DFT results

[rev-vdW-DF2] rhombohedral ordered Sn0.75Ge0.25O2 (R-3): atomic volume = 10.7 Å^3/atom
[bond-order (force field)] trigonal ordered Cd0.5Zn0.5Te (P3m1): atomic volume = 30.7 Å^3/atom
[rVV10] SrPbCu2O2Te2 (P3m1): atomic volume = 23.1 Å^3/atom
[BLYP] tetragonal PtCu2Ga (P4/mmm): atomic volume = 14.5 Å^3/atom
[r2SCAN] orthorhombic ordered AlP0.75Sb0.25 (Amm2), [100] axis strained uniaxially by +2%: atomic volume = 22.8 Å^3/atom
[HSE06] tetragonal TaRu3Ge2 (P4/mmm), [001] axis strained uniaxially by +1.6%: atomic volume = 14.2 Å^3/atom
[LDA] orthorhombic Mg2CdHgS2Se2 (Pmm2), -1.5% (010) biaxial strain: atomic volume = 24.4 Å^3/atom
[PET-OMAD-S (machine-learned potential)] rhombohedral InGa3AsP3 (R3m): atomic volume = 22.1 Å^3/atom
[EAM (force field)] trigonal CoNiCuAl3 (P3m1), -1.6% (11-20) biaxial strain: atomic volume = 13.1 Å^3/atom
[PET-OMAD-S (machine-learned potential)] orthorhombic CsAuCdSe2 (Cmme): atomic volume = 29.8 Å^3/atom
[SevenNet-0 (machine-learned potential)] monoclinic YPb2SbO6 (C2/m): atomic volume = 14.8 Å^3/atom [measured: YPb2SbO6 (C2/c): volume 14.33 Å³/atom (300 K, diffraction)]
[PET-OMAD-S+D3(BJ) (machine-learned potential)] orthorhombic HfSe5 (Cmcm): atomic volume = 23.3 Å^3/atom
[PBEsol] orthorhombic In3GaAs2Bi2 (Pmm2): atomic volume = 31.3 Å^3/atom
[PBEsol+U] rhombohedral BaNiF6 (R-3): atomic volume = 13.9 Å^3/atom
[PBEsol] rhombohedral La2FeZnO6 (R-3), under 20 GPa: atomic volume = 10.4 Å^3/atom
[HISS] tetragonal CaTiPt2Al (I-4m2): atomic volume = 19.1 Å^3/atom